formula & space group & theory & remark & result & expt. \\
\hline
Be$_{2}$SiS$_{4}$ & I$\bar{4}$, No. 82 & HSE06 & - & calculated minimum direct energy gap 3.51 eV & - \\
YRhN$_{2}$ & R$\bar{3}$m, No. 166 & HSE06 & - & calculated minimum direct energy gap 2.45 eV & - \\
WMoO$_{6}$ & R3, No. 146 & r²SCAN+U & - & calculated minimum direct energy gap 2.71 eV & - \\
CoMnSe2 & I-42d & HSEsol & - & calculated minimum direct energy gap 2.56 eV; calculated SOC-corrected band gap 2.25 eV; volumetric mass density 4.87 g/cc; formation energy ΔE$_{cp}$ relative to the most competing phases 18 meV atom⁻¹ & - \\
RbErCdCl$_{6}$ & P312, No. 149 & HSE06 & 4f levels left out & calculated minimum direct energy gap 5.78 eV; calculated SOC-corrected band gap 5.75 eV & - \\
BeO & P4$_{2}$/mnm, No. 136 & HSE06 & - & calculated minimum direct energy gap 9.18 eV & BeO (P63mc): band gap = 10.59 eV (ground-state structure, not zinc-blende; at Γ) \\
TlYS$_{4}$ & I4/mcm, No. 140 & HSE06 & - & calculated minimum direct energy gap 2.84 eV & - \\
Tl3MoF6 & P21/c & r²SCAN+U & - & calculated minimum direct energy gap 2.84 eV & - \\
Sm$_{3}$VO$_{7}$ & P2$_{1}$/c, No. 14 & HSE06 & 4f levels left out & calculated minimum direct energy gap 3.63 eV & - \\
Ba$_{3}$Dy$_{2}$Ag$_{2}$O$_{5}$Te$_{2}$ & Cmc2$_{1}$, No. 36 & HSE06 & 4f levels left out & calculated minimum direct energy gap 2.64 eV & - \\
Ca$_{4}$MgS$_{5}$ & I4/m, No. 87 & HSE06 & - & calculated minimum direct energy gap 4.09 eV & - \\
Al2WN4 & I-42d & HSE06 & - & calculated minimum direct energy gap 3.43 eV & - \\
defect chalcopyrite CdAl2S4 & I-4 & HSE06 & - & calculated minimum direct energy gap 4.00 eV & band gap = 3.94 eV (single crystal, 85 K, transmittance and reflectance) \\
CsGa$_{2}$Al$_{2}$Sb$_{3}$Te$_{2}$ & P$\bar{4}$m2, No. 115 & HSE06 & - & calculated minimum direct energy gap 1.40 eV & - \\
Cu2AlBTe4 & I-4 & HSE06 & - & calculated minimum direct energy gap 2.15 eV & - \\
HfI$_{2}$ & P6$_{3}$/mmc, No. 194 & HSE06+D3 & - & calculated minimum direct energy gap 1.68 eV; volumetric mass density 8.50 g/cc; formation energy ΔE$_{cp}$ relative to the most competing phases 20 meV atom⁻¹ & - \\
Na2LiP7 & P-1 & HSE06 & - & calculated minimum direct energy gap 2.88 eV & - \\
PbCdSiS$_{4}$ & Pnma, No. 62 & HSE06 & - & calculated minimum direct energy gap 3.22 eV & - \\
H4BN & Amm2 & HSE06 & - & calculated minimum direct energy gap 6.39 eV & - \\
ZnGaSbTe & R3m & HSE06 & - & calculated minimum direct energy gap 1.31 eV & - \\
RuOCl$_{2}$ & Immm, No. 71 & HSE06+D3 & - & calculated minimum direct energy gap 2.09 eV; volumetric mass density 4.32 g/cc; formation energy ΔE$_{cp}$ relative to the most competing phases -27 meV atom⁻¹ & - \\
SrGeO3 & Pm-3m & r2SCAN & - & calculated minimum direct energy gap 1.71 eV & smallest direct gap = 3.5 eV (cubic perovskite) \\
K$_{4}$ZnGa$_{12}$Sb$_{4}$P$_{6}$ & I$\bar{4}$3m, No. 217 & HSE06 & - & calculated minimum direct energy gap 1.73 eV & - \\
C8H8BNF2 & P21 & HSE06 & - & calculated minimum direct energy gap 2.20 eV & - \\